Simulation summary

At the PBE level, VWO5 [I4mm] shows a cell volume per atom of 16.9 Å³ per atom.
At the PBE level, strontium iron tungsten oxide (Sr3FeWO7) [I4mm, #107] shows a cell volume per atom of 13.8 Å³ per atom.
In experiments on unstrained CsAuSe (Cmcm), the volume is 35.34 Å³/atom (diffraction). At the r²SCAN level, CsAuSe [Cmcm] (+0.75% biaxial strain in the (001) plane) shows a cell volume per atom of 37.2 Å³ per atom.
At the PBEsol level, PbHf2SiO8 [P2] shows a cell volume per atom of 11.3 Å³ per atom.
At the MACE-MPA-0 (machine-learned potential) level, In3Te2S [P-3m1, #164] (+1.5% (0001) biaxial strain) shows a cell volume per atom of 28.7 Å³ per atom.
According to PET-OMat-S+D3(BJ) (machine-learned potential), GeSi2N4 [P2_1/m, #11] (-1.6% uniaxial deformation along [010]) has a cell volume per atom of 11.0 Å³ per atom.
At the MACE-MPA-0 (machine-learned potential) level, ordered Sn0.625Ge0.375 [Cm, #8] (Cm-type order, 62% pairs of dissimilar atoms) shows a cell volume per atom of 30.7 Å³ per atom.
In experiments on TiSe2 (P-3m1) at ambient pressure, the volume is 21.80 Å³/atom (diffraction). According to PBE+D3(BJ), 1T-titanium diselenide (2 GPa) has a cell volume per atom of 19.7 Å³ per atom.
At the PET-MAD-S 1.6 (machine-learned potential) level, SrLaCuO4 [I4mm] (-3% biaxial strain in the (001) plane) shows a cell volume per atom of 12.7 Å³ per atom.
According to revPBE, yttrium nickelate [R-3c, #167] has a cell volume per atom of 10.8 Å³ per atom.
At the PET-OMat-S (machine-learned potential) level, ordered Cd0.5Zn0.5S [P3m1, #156] (+2.4% (10-10) biaxial strain) shows a cell volume per atom of 23.7 Å³ per atom.
According to PET-OMat-S (machine-learned potential), cadmium mercury zinc sulfide (Cd3HgZn2S6) [Cm, #8] has a cell volume per atom of 24.2 Å³ per atom.
At the PET-OMat-S (machine-learned potential) level, barium titanium tin oxide (Ba2TiSnO6) [Fm-3m, #225] (2 GPa) shows a cell volume per atom of 13.7 Å³ per atom.
According to LDA, ordered NiGe0.25Si0.75 [Pm, #6] has a cell volume per atom of 11.9 Å³ per atom.
At the PBEsol level, ordered Na0.5Li0.5H [P4/mmm, #123] (+2% (001) biaxial strain) shows a cell volume per atom of 11.4 Å³ per atom.
In experiments on Ta (P-421m), the volume is 18.41 Å³/atom (diffraction). At the r²SCAN level, omega-Ta [P6/mmm] shows a cell volume per atom of 18.4 Å³ per atom.
At the PBEsol level, In2NAs [P-4m2] shows a cell volume per atom of 21.2 Å³ per atom.
Experimentally, unstrained La2Ti2O7 (P21) has a volume of 12.65 Å³/atom (diffraction). At the PET-OMat-S+D3(BJ) (machine-learned potential) level, lanthanum dititanate [Cmc2_1, #36] (-3.6% uniaxial deformation along [010]) shows a cell volume per atom of 12.4 Å³ per atom.
At the LDA level, ordered Cd0.5Zn0.5 [P-6m2, #187] shows a cell volume per atom of 16.7 Å³ per atom.
In experiments on unstrained Cu2ZnSnSe4 (I-42m), the volume is 22.93 Å³/atom (diffraction). According to PET-OMat-S+D3(BJ) (machine-learned potential), Cu2ZnSnSe4 [I-42m] (+1.5% biaxial strain in the (100) plane) has a cell volume per atom of 23.1 Å³ per atom.
According to MACE-MPA-0 (machine-learned potential), ordered In0.4Ga0.4Al0.2P [R3m, #160] (1 GPa) has a cell volume per atom of 22.8 Å³ per atom.
According to PBE+D3(BJ), ordered InSe0.5S0.5 [Pm, #6] (Pm-type order, 50% pairs of dissimilar atoms) has a cell volume per atom of 27.8 Å³ per atom.
As measured, unstrained CaZrO3 (Pm-3m) has a volume of 12.99 Å³/atom (diffraction). At the PBE level, calcium zirconate [Cm, #8] (-0.8% (010) biaxial strain) shows a cell volume per atom of 13.2 Å³ per atom.
At the PET-OMAD-S+D3(BJ) (machine-learned potential) level, AlB3N4 [Pmm2, #25] (2 GPa) shows a cell volume per atom of 9.1 Å³ per atom.